First-principles data

## SrMgGa4 (P-6m2)
GGA-PBEsol results
lowest optical-branch frequency at the BZ center (negative for an imaginary mode): 84.02 cm-1

## strontium zincate (R-3m, no. 166)
DFT-LDA results
lowest optical-branch frequency at the BZ center (negative for an imaginary mode): 117.4 cm-1

## TaCr2N (Cmmm, no. 65)
r2SCAN+rVV10 results
formation energy: -0.36 eV per atom

## zinc orthosilicate-III
GGA-PBEsol results
lowest optical-branch frequency at the BZ center (negative for an imaginary mode): 65.78 cm-1

## Ba2GeTe5 (Cm, no. 8)
HSE results
remark: doubtful
calculated E_gap: 0.88 eV

## AgSn2Sb3 (Cc)
GGA-PBEsol results
near-Fermi-level density of states (DOS, window half-width ≈ 0.4 eV): 0.171 states/eV per atom

## NbVFe (Imma), +2.4% biaxial strain in the (010) plane, other dimensions held
BLYP results
near-Fermi-level density of states (DOS, window half-width ≈ 0.2 eV): 1.335 states/eV per atom
spin polarization near EF: 4.36 %
largest atomic spin magnetic moment: 0.819 μ_B

## Hf4Ga2CN (P-3m1, no. 164)
HSE results
remark: doubtful: the average over energy may be far from the value at the Fermi level itself, and can even change the other way
near-Fermi-level density of states (DOS, window half-width ≈ 0.2 eV): 0.266 states/eV per atom

## NbW3 (P4/mmm)
r²SCAN results
formation energy: -0.06 eV per atom

## Pt2AuZn3 (P4/mmm, no. 123), P = 3 GPa
WC results
near-Fermi-level density of states (DOS, window half-width ≈ 0.2 eV): 0.263 states/eV per atom

## A-type lanthanum sesquioxide, under +3.6% shear between [0001] and [11-20]
r²SCAN results
lowest optical-branch frequency at the BZ center (negative for an imaginary mode): 100.3 cm-1
lattice thermal conductivity (κxx + κyy + κzz)/3 at 300 K: 3.694 W/m·K
basal-plane (⊥ c) lattice thermal conductivity at T = 300 K: 3.821 W/m·K
lattice thermal conductivity in the c direction at 300 K: 3.439 W/m·K
isotopically pure lattice thermal conductivity κ_pure at 300 K, averaged over x, y and z: 3.695 W/m·K

## CaCdSi2N4 (I-4, no. 82)
B3PW91 results
calculated lowest direct band-gap energy E_dir: 4.373 eV

## TiAgIn (P63/mmc, no. 194)
HSE results
near-Fermi-level density of states (DOS, window half-width ≈ 0.2 eV): 0.634 states/eV per atom
modulus of rigidity (Hill average): 48.58 GPa
Hill-averaged Young's modulus: 126.4 GPa
elastic stiffness c11: 196.0 GPa
elastic stiffness c12: 86.88 GPa
elastic stiffness c13: 49.97 GPa

## Fe9Ge (C2/m, no. 12), P = 20 GPa
r²SCAN results
remark: without LO-TO splitting
highest Γ-point phonon frequency: 368 cm-1

## Rb2Mg2SbBi (P4mm, no. 99)
PET-OMat-S (machine-learned potential) results
lowest optical-branch frequency at the BZ center (negative for an imaginary mode): 55.18 cm-1
lattice thermal conductivity (κxx + κyy + κzz)/3 at 300 K: 1.751 W/m·K
basal-plane (⊥ c) lattice thermal conductivity at T = 300 K: 2.308 W/m·K
lattice thermal conductivity in the c direction at 300 K: 0.638 W/m·K
isotopically pure lattice thermal conductivity κ_pure at 300 K, averaged over x, y and z: 1.781 W/m·K

## chalcopyrite ZnGeAs2 (I-42d), +2.4% biaxial strain in the (001) plane
r²SCAN results
remark: without LO-TO splitting
highest Γ-point phonon frequency: 264 cm-1
observed: unstrained ZnGeAs2 (I-42d): highest zone-centre phonon = 276 cm⁻¹ (room-temperature micro-Raman)

## Be2AuGaSe4 (I-42m, no. 121)
GGA-PBEsol results
mean atomic volume: 20.2 A^3/atom

## Sn3Sb2Se6 (P-31m, no. 162)
DFT-LDA results
near-Fermi-level density of states (DOS, window half-width ≈ 0.4 eV): 0.191 states/eV per atom
modulus of rigidity (Hill average): 20.33 GPa
Hill-averaged Young's modulus: 53.06 GPa
elastic stiffness c11: 58.96 GPa
elastic stiffness c12: 30.87 GPa
elastic stiffness c13: 36.58 GPa

## Ga4BAs5 (I-4m2, no. 119), ε_[100] = +1%, uniaxial
LMBJ results
calculated lowest direct band-gap energy E_dir: 1.041 eV

## Ga2AlBN4 (R3m)
r²SCAN results
remark: without LO-TO splitting
highest Γ-point phonon frequency: 1133 cm-1

## RbCN (Pmmn, no. 59)
GGA-PBEsol results
remark: without LO-TO splitting
highest Γ-point phonon frequency: 2114 cm-1

## Be2Zn3S4Se (I-4m2, no. 119)
PBE0+SOC results
calculated E_gap: 4.50 eV

## ZrAu (P4/nmm, no. 129)
N12 results
near-Fermi-level density of states (DOS, window half-width ≈ 0.2 eV): 0.551 states/eV per atom
⟨vF⟩: 4.832 10⁵ m/s

## RbScTe2 (P63/mmc, no. 194)
DFT-LDA results
remark: without LO-TO splitting
highest Γ-point phonon frequency: 249 cm-1

## Sr3NiO4 (R-3c, no. 167)
rigid-ion Morse (force field) results
mean atomic volume: 16.1 A^3/atom

## CdHgSTe (Pmm2, no. 25)
GGA-PBEsol results
formation energy: -0.31 eV per atom

## Ga2AlP3 (I-4m2, no. 119), P = 6 GPa
GGA-PBEsol results
remark: without LO-TO splitting
highest Γ-point phonon frequency: 475 cm-1

## AgZnSn (P63mc, no. 186)
r²SCAN results
near-Fermi-level density of states (DOS, window half-width ≈ 0.2 eV): 0.482 states/eV per atom
Drude plasma energy ħω_p averaged over directions: 5.736 eV
intraband plasma frequency ωp (E ∥ ab): 6.255 eV
intraband plasma frequency ωp (E ∥ c): 4.524 eV
orientationally averaged ρλ figure of merit: 12.45 10⁻¹⁶ Ω m²
in-plane ρλ product: 11.36 10⁻¹⁶ Ω m²

## BTeF (R3m)
DFT-LDA results
bulk modulus: 35 GPa

## Sr2YS3 (P-3m1, no. 164)
PET-OMat-S (machine-learned potential) results
elastic stiffness c44: 50.91 GPa
Poisson's ratio (Hill): 0.236
isotropic aggregate VP: 5.320 km/s
speed of sound (shear waves, polycrystal): 3.128 km/s
elastic Debye temperature θD: 352.7 K

## ScInO3 (Pna21, no. 33)
GGA-PBEsol results
directionally averaged hole effective mass (harmonic mean): 2.062 m0
modulus of rigidity (Hill average): 76.57 GPa
Hill-averaged Young's modulus: 201.3 GPa
frequency of the highest optical mode at Γ in the computed cell: 618.3 cm-1
Poisson's ratio (Hill): 0.314
isotropic aggregate VP: 6.935 km/s

## PbFe2I6 (C2/m, no. 12)
r2SCAN+rVV10 results
mean atomic volume: 35.6 A^3/atom